Simulation summary

Within PET-MAD-S 1.6 (machine-learned potential), monoclinic ordered InP0.6As0.2Sb0.2 (Cm, no. 8) (remark: without LO-TO splitting) is found to have a top zone-centre optical mode of 321 1/cm. rhombohedral In3B2P2Sb3 (R3m, no. 160) was studied in PET-OMAD-S (machine-learned potential) (remark: without LO-TO splitting), where its top zone-centre optical mode equals 520 1/cm. orthorhombic rubidium sodium gold arsenide (RbNaAuAs) (Ama2, no. 40) was studied in GGA-PBEsol (remark: without LO-TO splitting), where its top zone-centre optical mode equals 219 1/cm. Within HSE06+D3(BJ), rhombohedral Bi2Se3 (R-3m) (remark: without LO-TO splitting) is found to have a top zone-centre optical mode of 192 1/cm. As measured, Bi2Se3 (R-3m) has a highest zone-centre phonon of 172.5 cm⁻¹ (Raman). Within GGA-PBEsol, monoclinic PbSi3O8 (P2/m, no. 10) (remark: without LO-TO splitting) is found to have a top zone-centre optical mode of 896 1/cm. Within PET-MAD-S 1.6 (machine-learned potential), monoclinic SnGe5S2Te4 (Cm, no. 8) (+2% strain applied along the [100] axis) (remark: without LO-TO splitting) is found to have a top zone-centre optical mode of 228 1/cm. orthorhombic Sr-Au compound Sr2Au (Pnnm, no. 58) (biaxially strained by +1.2% in the (010) plane) was studied in PET-MAD-S 1.6 (machine-learned potential) (remark: without LO-TO splitting), where its top zone-centre optical mode equals 125 1/cm. Pt2Au (I4/mmm) was studied in EAM (force field) (remark: without LO-TO splitting), where its top zone-centre optical mode equals 122 1/cm. Ba2HfSe4 (I4/mmm) (+1.5% biaxial strain in the (001) plane) was studied in HSE (remark: without LO-TO splitting), where its top zone-centre optical mode equals 211 1/cm. hexagonal lutetium copper oxide (LuCuO2) (P63/mmc, no. 194) was studied in r²SCAN (remark: without LO-TO splitting), where its top zone-centre optical mode equals 743 1/cm. Within PET-OMat-S (machine-learned potential), rhombohedral SbGa3P3As (R3m, no. 160) (remark: without LO-TO splitting) is found to have a top zone-centre optical mode of 346 1/cm. rhombohedral Ge3Pb6C (R3m, no. 160) was studied in GGA-PBEsol (remark: without LO-TO splitting), where its top zone-centre optical mode equals 452 1/cm. triclinic BaCu2SiS3Se (P1, no. 1) (same cell size and shape as BaCu2GeS3Se) was studied in r²SCAN (remark: without LO-TO splitting), where its top zone-centre optical mode equals 496 1/cm. Within MACE-MPA-0 (machine-learned potential), monoclinic ordered In0.5Ga0.5Y2P3 (Cm, no. 8) (remark: without LO-TO splitting) is found to have a top zone-centre optical mode of 323 1/cm. Within MACE-MPA-0 (machine-learned potential), TiNbTa4 (F-43m) (on the lattice of TiNbCr4) (remark: without LO-TO splitting) is found to have a top zone-centre optical mode of 386 1/cm. rhombohedral elemental bismuth (-1.5% strain applied along the [1-100] axis) was studied in DFT-LDA (remark: without LO-TO splitting), where its top zone-centre optical mode equals 99 1/cm. When unstrained Bi (rhombohedral, R-3m) is measured, the highest zone-centre phonon is 90 cm⁻¹ (single crystal, 300 K, Raman scattering). Within PET-OMat-S (machine-learned potential), monoclinic Sc-Ti-V-Co compound Sc4TiVCo6 (C2/m, no. 12) (remark: without LO-TO splitting) is found to have a top zone-centre optical mode of 300 1/cm. tetragonal Nb-Rh-Ir compound NbRhIr2 (P4/mmm, no. 123) was studied in HSE (remark: without LO-TO splitting), where its top zone-centre optical mode equals 220 1/cm. Within SevenNet-0 (machine-learned potential), hexagonal RbBrF2 (P63/mmc, no. 194) (remark: without LO-TO splitting) is found to have a top zone-centre optical mode of 424 1/cm. Within GGA-PBEsol, monoclinic tungsten diphosphide (C2/m, no. 12) (+1.5% strain applied along the [100] axis) (remark: without LO-TO splitting) is found to have a top zone-centre optical mode of 471 1/cm. When unstrained WP2 (C2/m) is measured, the highest zone-centre phonon is 508 cm⁻¹ (single crystal, Raman scattering). MgCd4Te5 (I-4m2) (-1% biaxial strain in the (001) plane) was studied in PET-OMat-S (machine-learned potential) (remark: without LO-TO splitting), where its top zone-centre optical mode equals 262 1/cm. monoclinic Sn5GeSi3C (Cm, no. 8) (-4.5% biaxial strain parallel to (001), zero out-of-plane strain) was studied in GGA-PBEsol (remark: without LO-TO splitting), where its top zone-centre optical mode equals 592 1/cm. trigonal ordered Cd0.75Zn0.25S0.5Te0.5 (P3m1, no. 156) (P = 3 GPa) was studied in HSE (remark: without LO-TO splitting), where its top zone-centre optical mode equals 325 1/cm. Within PET-MAD-S 1.6+D3(BJ) (machine-learned potential), rhombohedral magnesium selenide (R3m, no. 160) (-0.8% strain applied along the [1-100] axis) (remark: without LO-TO splitting) is found to have a top zone-centre optical mode of 325 1/cm. cubic Ni-Pd-In compound Ni3PdIn4 (Im-3m, no. 229) was studied in MACE-MPA-0 (machine-learned potential) (remark: without LO-TO splitting), where its top zone-centre optical mode equals 194 1/cm. Within GGA-PBEsol, trigonal ordered GaAs0.5Sb0.5 (P3m1, no. 156) (-1.2% strain applied along the [11-20] axis) (remark: without LO-TO splitting) is found to have a top zone-centre optical mode of 254 1/cm. Within r²SCAN, trigonal indium cadmium vanadium bromide (InCdVBr6) (P312, no. 149) (same cell size and shape as InMnVBr6) (remark: without LO-TO splitting) is found to have a top zone-centre optical mode of 215 1/cm. Within r²SCAN, Cu2SnSb (R-3m) (remark: without LO-TO splitting) is found to have a top zone-centre optical mode of 158 1/cm. AlInAsBi (Pmm2) (on the lattice of AlInSbBi) was studied in PET-MAD-S 1.6 (machine-learned potential) (remark: without LO-TO splitting), where its top zone-centre optical mode equals 279 1/cm. Within r²SCAN, orthorhombic Ni-Al compound Ni2Al (Cmc21, no. 36) (remark: without LO-TO splitting) is found to have a top zone-centre optical mode of 369 1/cm. Within GGA-PBEsol, tetragonal francium strontium fluoride (FrSr2F5) (I4/mmm, no. 139) (remark: without LO-TO splitting) is found to have a top zone-centre optical mode of 353 1/cm. Within PET-OMat-S (machine-learned potential), NaLiSn2Br6 (R3) (remark: without LO-TO splitting) is found to have a top zone-centre optical mode of 194 1/cm.